First-principles data

According to r²SCAN, ordered Zr₀.₅Ti₀.₅Si₂ (F222) (sheared by +2.25% between the [010] and [100] axes) has a density of states within about 0.2 eV of the Fermi level of 0.339 states/eV per atom.

At the GGA-PBEsol level, Ag1 Al2 Cu1 (P3̄m1) shows a density of states within about 0.2 eV of the Fermi level of 0.385 states/eV per atom and a mean Fermi velocity of 10.03 10⁵ m/s.

At the WC level, L10 NiPt shows a density of states within about 0.2 eV of the Fermi level of 1.507 states/eV per atom, a mean Fermi velocity of 3.139 10⁵ m/s, a spin polarisation near the Fermi level of -40.68 % and a largest spin moment on one atom of 0.677 μB. Measurements on Ni0.5Pt0.5 (alloy, Fm-3m) find an ordered moment of 0.28 μB (for Ni, magnetic diffuse neutron scattering).

At the GGA-PBEsol level, Pd (Fd3̄m) shows a density of states within about 0.2 eV of the Fermi level of 1.715 states/eV per atom.

At the WC level, Cu1 S1 (P6₃mc) shows a density of states within about 0.2 eV of the Fermi level of 0.804 states/eV per atom.

According to TPSS, SnZn2SeTe2 (P-3m1) has a density of states within about 0.2 eV of the Fermi level of 0.181 states/eV per atom.

At the WC level, Al2 Ir1 Ni1 Ru1 (I4mm) shows a density of states within about 0.2 eV of the Fermi level of 0.976 states/eV per atom.

At the TPSS level, Al1 Bi2 O6 Ru1 (R3̄) shows a density of states within about 0.2 eV of the Fermi level of 0.424 states/eV per atom, a spin polarisation near the Fermi level of -96.04 % and a largest spin moment on one atom of 0.723 μB.

At the GGA-PBEsol level, Ga2 N1 P1 (P3m1) shows a density of states within about 0.2 eV of the Fermi level of 0.083 states/eV per atom.

According to GGA-PBEsol, rock-salt TiN (Fm-3m) (-0.5% uniaxial strain along [110]) has a density of states within about 0.2 eV of the Fermi level of 0.402 states/eV per atom, a mean Fermi velocity of 7.319 10⁵ m/s, an energy relative to the unstrained cell of 0.330 meV/atom and a uniaxial stress, positive in tension of -2.248 GPa.

According to r²SCAN+D4, C3 Si2 (Imma) (at a pressure of 9 GPa) (remark: doubtful: the k-mesh, or the interpolation on it, may be too coarse) has a density of states within about 0.2 eV of the Fermi level of 0.211 states/eV per atom.

According to GGA-PBEsol, D022 VAl₃ has a density of states within about 0.2 eV of the Fermi level of 0.252 states/eV per atom and a mean Fermi velocity of 2.004 10⁵ m/s.